TaNb3Mo2(11-20) surface (P-3m1, No. 164) (6.8 Å film) was studied in PBEsol, where its density of states within about 0.2 eV of the Fermi level equals 1.043 states/eV per atom.
face-centered cubic Sn was studied in PET-OMat-S (machine-learned potential), where its volume equals 28 Å³/atom. When Sn (I41/amd) is measured, the volume is 27.06 Å³/atom (298 K, diffraction).
Within LDA, HfZrO4(010) surface (Pc, No. 7) (15.0 Å film) is found to have a surface energy of 2.2 J/m2.
A two-dimensional (2D) nanosheet of tetradymite-type Sb2SeTe2 (3 layers) was studied in r2SCAN+D4, where its electron affinity equals 4.3 eV.